First-principles data

crystal & space group & method & remark & result & measured \\
\hline
HfZrP & P6$_3$mc, #186 & DFT-r2SCAN & - & cell volume per atom 20.7 Å3/atom & - \\
inverse spinel nickel cobaltite & Imma, #74 & DFT-r2SCAN & - & density ρ 6.04 g/cm^3; cohesive energy E$_c$ 4.93 eV per atom; total density of states (TDOS) at E$_F$ 0.37 per eV per atom & NiCo2O4 (spinel, Fd-3m): density = 6.015 g/cm³ (X-ray density) \\
copper(III) oxide & R-3c, #167 & DFT-PBE & - & shear modulus 47 GPa; modulus of elasticity 130 GPa & - \\
AgPbBiFe$_2$S$_6$ & Imm2, #44 & DFT-r2SCAN & - & density ρ 5.50 g/cm^3; energy relative to the most stable decomposition products 58 meV/atom; cohesive energy E$_c$ 3.63 eV per atom & - \\
(C$_2$H$_8$N)$_2$(Br$_2$)Br$_2$ & P-1, #2 & r2SCAN+rVV10 & - & net magnetization 0.00 μB/atom & - \\
BaCo(CO$_3$)$_2$ & R-3m, #166 & PBEsol+U+V & - & d-orbital contribution to the valence band maximum from PBEsol+U+V 1 %; average linear-response Hubbard U 8.52 eV; mean extended Hubbard parameter V for metal–ligand pairs (linear response) 1.41 eV & - \\
PtI2 & R-3 & r2SCAN+rVV10 & - & cell volume per atom 37.1 Å3/atom & - \\
PrSn3 & Pm-3m & DFT-PBE & - & density ρ 7.45 g/cm^3; total density of states (TDOS) at E$_F$ 0.66 per eV per atom & - \\
ordered GaSe$_{0.75}$S$_{0.25}$ & P3m1, #156 & DFT-r2SCAN & - & cell volume per atom 24.9 Å3/atom & - \\
MgTi(BO$_3$)$_2$ & R-3, #148 & DFT-r2SCAN & - & shear modulus 95 GPa; modulus of elasticity 238 GPa & - \\
HoThAsS & P4/mmm & DFT-r2SCAN & - & density ρ 8.75 g/cm^3; energy relative to the most stable decomposition products 41 meV/atom; total density of states (TDOS) at E$_F$ 0.52 per eV per atom & - \\
CsNbF$_3$ & Pm-3m, #221 & DFT-r2SCAN & - & maximum local magnetic moment 1.56 μ_B; saturation magnetization 0.00 T; lowest energy among non-FM spin configurations, referenced to FM -99 meV per magnetic atom & - \\
IrAl$_5$ & I4/mcm, #140 & DFT-PBE & - & ΔE$_f$ -0.45 eV per atom & - \\
cubic sodium bismuthide & - & DFT-r2SCAN & - & net magnetization 0.00 μB/atom & - \\
CsNi$_3$Se$_2$S$_2$ & P-3m1, #164 & DFT-PBE & - & density ρ 4.26 g/cm^3; energy relative to the most stable decomposition products 11 meV/atom; cohesive energy E$_c$ 3.85 eV per atom; total density of states (TDOS) at E$_F$ 0.96 per eV per atom & - \\
lead fluoride & P-62m, #189 & DFT-r2SCAN & - & calculated energy gap 3.64 eV & PbF2 (CaF2 type, Fm-3m): band gap = 5.0 eV (approximate) \\
ordered Ba$_{0.5}$Sr$_{0.5}$Be$_2$As$_2$ & P4/mmm, #123 & DFT-r2SCAN & - & ΔE$_f$ -0.76 eV per atom & - \\
Pt2ZrS4 & I41/a & DFT-r2SCAN & - & net magnetization 0.00 μB/atom & - \\
cesium fluorosulfate & Ima2, #46 & DFT-HSE06 & - & cell volume per atom 19.6 Å3/atom & - \\
PbMn$_2$O$_4$ & Ama2, #40 & r2SCAN+U+rVV10 & - & maximum local magnetic moment 3.26 μ_B; saturation magnetization 0.00 T; lowest energy among non-FM spin configurations, referenced to FM -17.7 meV per magnetic atom & - \\
CsNbS3 & Cmc21 & G0W0@r2SCAN & - & smallest direct quasiparticle gap from G0W0 on top of r2SCAN 1.51 eV; E$_g$,dir − E$_g$ (G0W0 on r2SCAN) 0.00 eV & - \\
zircon-type scandium vanadate & I4$_1$/amd, #141 & DFT-HSE06 & - & calculated energy gap 4.16 eV & optical gap = 3.49 eV (77 K, lowest band of the luminescence excitation spectrum) \\
KHg2 & P-62c & DFT-r2SCAN & - & density ρ 7.78 g/cm^3; energy relative to the most stable decomposition products 16 meV/atom; cohesive energy E$_c$ 0.88 eV per atom; total density of states (TDOS) at E$_F$ 0.52 per eV per atom & KHg2 (α, KHg2 type, orthorhombic, Imma): density = 7.95 g/cm³ \\
Ba2CoRuO6 & R3m & DFT-r2SCAN & the magnetic order is undecided & net magnetization 0.20 μB/atom & - \\